Calculated properties

GeSi3 [P2/m], -0.8% biaxial strain in the (100) plane; GFN1-xTB (tight binding) (remark: without LO-TO splitting); highest phonon wavenumber at q = 0 (without LO–TO splitting): 450 cm-1 [expt.: Si0.75Ge0.25 (diamond-type random alloy, Fd-3m): highest zone-centre phonon = 502 cm⁻¹ (film, 300 K, Raman scattering)]
Y2BiO2 [I4/mmm], -0.75% biaxial strain in the (001) plane; PET-OMAD-S (machine-learned potential) (remark: without LO-TO splitting); highest phonon wavenumber at q = 0 (without LO–TO splitting): 541 cm-1
Ge3Si3N8 [C2]; SevenNet-0 (machine-learned potential) (remark: without LO-TO splitting); highest phonon wavenumber at q = 0 (without LO–TO splitting): 895 cm-1
ReCr3Si4 [R3]; MACE-MPA-0 (machine-learned potential) (remark: without LO-TO splitting); highest phonon wavenumber at q = 0 (without LO–TO splitting): 428 cm-1
rutile IrO2, +2% uniaxial strain along [001]; DFT-PBEsol (remark: without LO-TO splitting); highest phonon wavenumber at q = 0 (without LO–TO splitting): 749 cm-1 [expt.: unstrained IrO2 (rutile, P42/mnm): highest zone-centre phonon = 752 cm⁻¹ (A1g, highest of Raman-active modes only, Raman scattering)]
Fe2Mn [P-3m1], -3% biaxial strain in the (0001) plane; DFT-PBE (remark: without LO-TO splitting); highest phonon wavenumber at q = 0 (without LO–TO splitting): 244 cm-1
KCd4P3 [R-3m], +3% biaxial strain in the (0001) plane, other dimensions held; PET-OMAD-S (machine-learned potential) (remark: without LO-TO splitting); highest phonon wavenumber at q = 0 (without LO–TO splitting): 268 cm-1
Nb3TaC4 [Pmm2]; DFT-PBE (remark: without LO-TO splitting); highest phonon wavenumber at q = 0 (without LO–TO splitting): 681 cm-1
AuCl [P63/mmc]; SCAN (remark: doubtful: it relaxed to a cell whose proportions differ from the given one's by over 8%; without LO-TO splitting); highest phonon wavenumber at q = 0 (without LO–TO splitting): 82 cm-1
PbTaSe2 [P-6m2], -3% uniaxial strain along [11-20]; DFT-PBEsol (remark: without LO-TO splitting); highest phonon wavenumber at q = 0 (without LO–TO splitting): 286 cm-1
TiNa4P2O9 [Cmme], -1% uniaxial strain along [001]; PET-OMAD-S (machine-learned potential) (remark: without LO-TO splitting); highest phonon wavenumber at q = 0 (without LO–TO splitting): 1152 cm-1
LaBa3As2 [Immm]; MACE-MPA-0 (machine-learned potential) (remark: without LO-TO splitting); highest phonon wavenumber at q = 0 (without LO–TO splitting): 121 cm-1
Hg2SSe [P3m1]; DFT-PBEsol (remark: without LO-TO splitting); highest phonon wavenumber at q = 0 (without LO–TO splitting): 243 cm-1
tetragonal WO3 [P4/nmm], -1.5% biaxial strain in the (001) plane; PET-OMat-S (machine-learned potential) (remark: without LO-TO splitting); highest phonon wavenumber at q = 0 (without LO–TO splitting): 1054 cm-1
PbSe, sheet, +1% uniaxial strain in its plane, at right angles to a shortest lattice vector; GFN1-xTB (tight binding) (remark: without LO-TO splitting); highest phonon wavenumber at q = 0 (without LO–TO splitting): 200 cm-1
Li3KH8N4 [I-4]; PET-OMAD-S (machine-learned potential) (remark: without LO-TO splitting); highest phonon wavenumber at q = 0 (without LO–TO splitting): 3386 cm-1
BiKCl4, free-standing 2D crystal; DFT-PBEsol (remark: without LO-TO splitting); highest phonon wavenumber at q = 0 (without LO–TO splitting): 244 cm-1
W5V2N7 [Amm2]; PET-MAD-S 1.6 (machine-learned potential) (remark: without LO-TO splitting); highest phonon wavenumber at q = 0 (without LO–TO splitting): 608 cm-1
antifluorite K2Se [Fm-3m], on the lattice of K2S; vdW-DF-cx (remark: without LO-TO splitting); highest phonon wavenumber at q = 0 (without LO–TO splitting): 156 cm-1
In4SeS3 [P3m1]; PET-OMat-S+D3(BJ) (machine-learned potential) (remark: without LO-TO splitting); highest phonon wavenumber at q = 0 (without LO–TO splitting): 285 cm-1
AlLaP2 [P3m1]; DFT-PBEsol (remark: without LO-TO splitting); highest phonon wavenumber at q = 0 (without LO–TO splitting): 407 cm-1
Sn3Se2Te [I4/mmm], on the lattice of Pb3Se2Te; PET-OMat-S (machine-learned potential) (remark: without LO-TO splitting); highest phonon wavenumber at q = 0 (without LO–TO splitting): 96 cm-1
NiPdSi2 [P4mm], at 4.5 GPa; DFT-PBEsol (remark: without LO-TO splitting); highest phonon wavenumber at q = 0 (without LO–TO splitting): 405 cm-1
AlInGa2O6 [P-3m1]; SevenNet-l3i5+D3(BJ) (machine-learned potential) (remark: without LO-TO splitting); highest phonon wavenumber at q = 0 (without LO–TO splitting): 653 cm-1
InGaAlAs3 [P3m1]; DFT-PBE (remark: without LO-TO splitting); highest phonon wavenumber at q = 0 (without LO–TO splitting): 348 cm-1
AlPtTa6 [Pm-3]; PET-OMAD-S (machine-learned potential) (remark: without LO-TO splitting); highest phonon wavenumber at q = 0 (without LO–TO splitting): 286 cm-1
TaTiCSi [R3m]; PET-OMAD-S (machine-learned potential) (remark: without LO-TO splitting); highest phonon wavenumber at q = 0 (without LO–TO splitting): 689 cm-1
Zn2HgS2Se [P3m1]; Stillinger-Weber (force field) (remark: without LO-TO splitting); highest phonon wavenumber at q = 0 (without LO–TO splitting): 433 cm-1
cooperite (PtS), -3% biaxial strain in the (100) plane; rev-vdW-DF2 (remark: without LO-TO splitting); highest phonon wavenumber at q = 0 (without LO–TO splitting): 508 cm-1
Rb2LiBiCl6 [P4/mmm]; DFT-PBEsol (remark: without LO-TO splitting); highest phonon wavenumber at q = 0 (without LO–TO splitting): 256 cm-1
Si3H [P-3m1], +2% biaxial strain in the (0001) plane; rev-vdW-DF2 (remark: without LO-TO splitting); highest phonon wavenumber at q = 0 (without LO–TO splitting): 2108 cm-1
GaCuBr4 [C2/m]; MACE-MPA-0+D3(BJ) (machine-learned potential) (remark: without LO-TO splitting); highest phonon wavenumber at q = 0 (without LO–TO splitting): 217 cm-1